Computed values

MACE-MPA-0 (machine-learned potential) gives hexagonal Ti3Zr3Ge2P in P-62m, #189 a volume per atom of 18 A^3/atom.
rVV10+SOC predicts that cubic GaCuPdMg in F-43m, #216 has a volume per atom of 15 A^3/atom.
HSE03 gives Hf3BN2 in Immm (-0.75% biaxial strain in the (001) plane) a volume per atom of 12 A^3/atom.
DFT-PBEsol gives GaAlIn2Sb4 in Cm a volume per atom of 32 A^3/atom.
MEAM (force field) predicts that AlN in R3m has a volume per atom of 10 A^3/atom. Experiment gives AlN (P63mc) a volume of 10.43 Å³/atom (diffraction).
DFT (LDA) gives scheelite-type ZrGeO4 (+1.6% equibiaxial strain in (100)) a volume per atom of 10 A^3/atom. Experimentally, unstrained ZrGeO4 (I41/a) has a volume of 10.41 Å³/atom (diffraction).
PET-OMat-S (machine-learned potential) gives GaAl2PAs2 in I-4m2 a volume per atom of 23 A^3/atom.
DFT-PBEsol predicts that triclinic AlInCuLiTe3S in P1, #1 has a volume per atom of 27 A^3/atom.